Formula & Symmetry & System & Functional & Remark & Result & experiment \\
\hline
Fe$_{2}$Ni & P$\bar{3}$m1 & (10$\bar{1}$0) surface plane, d$_{slab}$ = 14.0 Å & PBEsol & - & magnetic moment per atom 2.02 Bohr magnetons per atom & - \\
Na4Li2CdCl8 & I4/mmm & - & PBE & doubtful: the cell and its end members may not have kept one structure & excess enthalpy over a mechanical mixture of Fm$\bar{3}$m Na$_{6}$CdCl$_{8}$ and Fm$\bar{3}$m Li$_{6}$CdCl$_{8}$ 20.23 meV per atom & - \\
ordered Hf$_{0.5}$Ti$_{0.5}$Si & - & (010)-cut slab, ~10 Å thick, indexed on the ordered crystal's axes, outermost Hf replaced by Ta & PBE & - & vacuum work function 4.27 eV & - \\
ordered Si$_{0.5}$Ge$_{0.5}$ & R$\bar{3}$m & (0001) surface plane, 12.8 Å thick hydrogen-passivated film & WC & - & electron affinity χ 3.52 eV & - \\
Cd$_{2}$MgS$_{3}$ & P3m1 & neutral S monovacancy (next to 1 Cd and 3 Mg), supercell size: 24 atoms, reference: pure elements & LDA & - & defect formation energy 3.87 eV & - \\
PtCu$_{4}$ & R$\bar{3}$m & - & LDA & - & lowest optical phonon frequency at Γ (imaginary shown as negative) 57.59 cm^-1 & - \\
HfSeTe & P-6m2 & W substituting for Hf (next to 6 Se), 1 in 8 & rev-vdW-DF2 & - & electronic DOS in a window of about ±0.4 eV centered on the Fermi energy 0.594 states/eV per atom & - \\
ordered Li$_{2}$Si$_{0.5}$Ge$_{0.5}$O$_{3}$ & Cm & (010) surface plane, d$_{slab}$ = 4.7 Å & PBEsol & - & surface energy 0.62 J m-2 & - \\
wurtzite CdTe & P63mc & (11-20) surface, 6.9 Å film & SCAN & - & calculated bandgap energy 2.08 eV & CdTe (wurtzite, P63mc): band gap = 1.53 eV (nanostructure, micro-photoluminescence) \\
ZrO2 & P42/nmc & (100) surface, 5.4 Å film & rigid-ion Morse (force field) & doubtful & surface energy 2.53 J m-2 & ZrO2 (tetragonal, P42/nmc): mean surface energy = 0.9 J/m² (nanostructure, surface enthalpy, nanocrystalline samples, area from XRD crystallite size, oxide melt solution calorimetry) \\
ordered In$_{0.5}$Ga$_{0.5}$AlO$_{3}$ & R3 & neutral Al monovacancy (site 2 of 2), supercell size: 40 atoms, reference: pure elements & PBEsol & - & defect formation energy 12.51 eV & - \\
pyrite-type RhTe$_{2}$ & - & As atom occupying a Te lattice site, 1 out of 16 & PBEsol & - & substitution energy -0.05 eV & - \\
HfTi$_{2}$V$_{2}$N$_{5}$ & Immm & (001) surface plane, d$_{slab}$ = 15.0 Å & PBEsol & - & vacuum work function 3.03 eV & - \\
Ga3As2P & I-4m2 & (100) surface, 10.0 Å film & r2SCAN & - & mean nearest-neighbour distance 2.391 Å; z$_{max}$ − z$_{min}$ of the slab's atomic positions 8.437 Å; min. internuclear distance 2.328 Å & - \\
Ga2Al3As5 & Imm2 & (100) surface, 4.1 Å film & PBE0@PBE & - & calculated direct band gap 3.157 eV & - \\
Pd3PtGe2Si2 & Pm & - & PET-OMat-S (machine-learned potential) & - & E$_{f}$ -0.50 eV/atom & - \\
pyrite-type SnO$_{2}$ & Pa$\bar{3}$ & Cr atom occupying a Sn lattice site, 1 out of 8 & PBEsol & - & cell spin magnetic moment 2 μ_B; maximum site-projected spin moment 2.029 μ_B & - \\
Al$_{2}$CS & R3m & (11$\bar{2}$0) surface plane, d$_{slab}$ = 8.6 Å & PBEsol & doubtful: it includes the strain energy of another functional's geometry & surface energy 1.30 J m-2 & - \\
BeZn$_{2}$S$_{2}$Se & Imm2 & (010) surface plane, d$_{slab}$ = 11.1 Å & PBE0@PBE & - & VBM depth below vacuum 6.90 eV & - \\
ordered Mg$_{0.5}$Cd$_{0.25}$Zn$_{0.25}$S & Pm & - & PBEsol & - & lattice constant a 6.874 Å; b lattice parameter 3.968 Å; length of lattice vector c 6.914 Å; ρ 3.317 g/cm³; mean nearest-neighbour distance 2.392 Å; mean bond length at the Cd site for 4-fold coordination 2.509 Å & - \\
In$_{2}$GaSe$_{3}$ & Cm & 2D form, N = 2 layers & PBE+D3(BJ) & - & VBM depth below vacuum 5.58 eV & - \\
SrMg$_{2}$As$_{2}$ & P$\bar{3}$m1 & neutral As monovacancy, 30-atom supercell, -3% in-plane biaxial strain, (0001)-oriented in the ordered crystal's frame & LDA & doubtful & cell spin magnetic moment 0.000 μ_B; maximum site-projected spin moment 0.000 μ_B & - \\
ZrPtSi & Pnma & (010) surface plane, d$_{slab}$ = 5.9 Å & PBEsol & doubtful: it includes the strain energy of another functional's geometry & surface energy 2.50 J m-2 & - \\
ordered In$_{0.6}$Ga$_{0.4}$As & Imm2 & (100) surface plane, d$_{slab}$ = 4.2 Å & r2SCAN & - & calculated bandgap energy 1.85 eV & - \\